Simulation summary

Crystal & Symmetry & Case & measured & Functional & Remark & Result \\
\hline
PdCoO$_{2}$ delafossite & - & under an applied pressure of 5 GPa & - & HISS & - & density of states within about 0.2 eV of the Fermi level 0.066 states/eV per atom \\
YScAs2O8 & I-4m2 & - & - & MACE-MPA-0 (machine-learned potential) & - & formation energy -2.45 eV/atom \\
Ti3TeSe5 & P31m & - & - & rVV10 & - & density of states within about 0.2 eV of the Fermi level 0.388 states/eV per atom \\
B$_{5}$Bi$_{2}$As$_{2}$Sb & R3m, no. 160 & biaxial ε$_{∥}$ = +2%, (0001) plane & - & AM05 & - & theoretical smallest direct gap 0.164 eV \\
Al$_{2}$In$_{2}$NAsSb$_{2}$ & Fmm2, no. 42 & - & - & DFT-r2SCAN & - & density of states within about 0.2 eV of the Fermi level 0.069 states/eV per atom \\
WGe5C6 & C222 & at 3 GPa & - & HSEsol & - & theoretical band gap 0.00 eV \\
In$_{3}$AlNSb$_{3}$ & Amm2, no. 38 & - & - & MS-PBEl & - & volume 28.5 Å³/atom \\
NaKInGaF$_{6}$ & F-43m, no. 216 & - & - & optB88-vdW & doubtful & hole mass (harmonic mean over directions) 1.664 m_e \\
Cr$_{2}$Ta$_{2}$C$_{3}$ & C2/m, no. 12 & - & - & DFT (LDA) & doubtful: it includes the strain energy of another functional's geometry & formation energy -0.46 eV/atom \\
D022 VNi3 & I4/mmm & -1.5% biaxial strain in the (001) plane & unstrained VNi3 (I4/mmm): volume = 11.31 Å³/atom (diffraction) & DFT-PBEsol & - & volume 10.6 Å³/atom \\
rock-salt NaBr & Fm-3m, no. 225 & +3.38% [110]/[001] shear strain & - & r2SCAN+D3(BJ)-ATM & - & energy relative to the unstrained cell 1.015 meV/atom; shear stress 0.374 GPa \\
RbNaLi$_{2}$Se$_{2}$ & P4mm, no. 99 & - & - & WC & doubtful & hole mass (harmonic mean over directions) 0.907 m_e \\